DFT results

Task: estimate the GGA-PBEsol result for chalcopyrite silver indium ditelluride.
Answer: volume per atom 33.0 Å^3/atom
As measured, it has a volume of 33.02 Å³/atom (diffraction).

Task: estimate the RPBE+D3 result for hcp elemental cadmium [P63/mmc] ((10-10) plane strained biaxially by +0.75%).
Answer: volume per atom 23.7 Å^3/atom
Experimentally, unstrained Cd (P63/mmc) has a volume of 21.59 Å³/atom (diffraction).

Q: What does r2SCAN meta-GGA give for C2 Si1 Zr1 [R3m] (pressure: 10 GPa)?
A: The volume per atom is 12.6 Å^3/atom.

Q: What does WC give for CsCl-type LaAg?
A: The volume per atom is 26.5 Å^3/atom.
As measured, it has a volume of 26.58 Å³/atom (diffraction).

Task: estimate the r2SCAN meta-GGA result for rock-salt scandium monoarsenide [Fm-3m] (pressure: 2 GPa).
Answer: volume per atom 20.1 Å^3/atom
Experiment gives ScAs (Fm-3m) at ambient pressure a volume of 20.39 Å³/atom (diffraction).

Task: estimate the GGA-PBEsol result for NaGe2 [P-3m1].
Answer: volume per atom 23.3 Å^3/atom

Q: What does r2SCAN meta-GGA give for Au [Fm-3m] (+1% biaxial strain in the (001) plane)?
A: The volume per atom is 17.5 Å^3/atom.
When unstrained Au (Fm-3m) is measured, the volume is 16.96 Å³/atom (diffraction).

Task: estimate the GGA-PBEsol result for ordered YSc0.5In0.5N2 [R-3m].
Answer: volume per atom 13.1 Å^3/atom

Task: estimate the rev-vdW-DF2 result for Ta1 Ti1 W2 [Cmm2].
Answer: volume per atom 16.5 Å^3/atom

Task: estimate the GGA-PBEsol result for C1 N2 Nb1 Ta2 [Amm2].
Answer: volume per atom 11.4 Å^3/atom

Task: estimate the PET-OMat-S (machine-learned potential) result for perovskite-type YRh3B [Pm-3m].
Answer: volume per atom 14.8 Å^3/atom
In the lab, it shows a volume of 14.44 Å³/atom (diffraction).

Task: estimate the AM05 result for titanium [P6/mmm].
Answer: volume per atom 16.4 Å^3/atom
In experiments on Ti (P63/mmc), the volume is 17.66 Å³/atom (diffraction).

Q: What does GGA-PBEsol give for tripotassium arsenide [P63/mmc]?
A: The volume per atom is 36.6 Å^3/atom.
As measured, it has a volume of 36.99 Å³/atom (diffraction).

Q: What does GGA-PBEsol give for cubic Laves phase ZrW2?
A: The volume per atom is 18.1 Å^3/atom.
Experimentally, ZrW2 (Fd-3m) has a volume of 18.36 Å³/atom (diffraction).

Q: What does GGA-PBEsol give for InAlO3 [R3m]?
A: The volume per atom is 10.9 Å^3/atom.

Q: What does WC give for CaCN2 [R-3m]?
A: The volume per atom is 14.4 Å^3/atom.
In the lab, CaCN2 (R-3m) shows a volume of 14.54 Å³/atom (diffraction).

Q: What does GGA-PBEsol give for B1 lanthanum monoantimonide?
A: The volume per atom is 33.6 Å^3/atom.
Experimentally, it has a volume of 34.35 Å³/atom (diffraction).

Task: estimate the r2SCAN meta-GGA result for Al3 Pt2 [P-3m1].
Answer: volume per atom 15.9 Å^3/atom

Task: estimate the GGA-PBEsol result for iridium.
Answer: volume per atom 14.0 Å^3/atom
When it is measured, the volume is 14.15 Å³/atom (diffraction).

Task: estimate the PET-OMat-S (machine-learned potential) result for B2 RuTi.
Answer: volume per atom 14.6 Å^3/atom
As measured, it has a volume of 14.42 Å³/atom (diffraction).

Q: What does PET-OMat-S (machine-learned potential) give for LaGa2 [P6/mmm]?
A: The volume per atom is 24.1 Å^3/atom.
As measured, it has a volume of 23.79 Å³/atom (diffraction).

Q: What does revPBE+D3(BJ) give for ordered Ga0.5In0.5N [R3m]?
A: The volume per atom is 13.7 Å^3/atom.

Q: What does GGA-PBEsol give for Cu1 Mo1 [P4/mmm]?
A: The volume per atom is 13.3 Å^3/atom.

Q: What does MACE-MPA-0+D3(BJ) (machine-learned potential) give for wurtzite boron monophosphide ((11-20) plane strained biaxially by +0.8%)?
A: The volume per atom is 11.6 Å^3/atom.
When unstrained BP (F-43m) is measured, the volume is 11.77 Å³/atom (diffraction).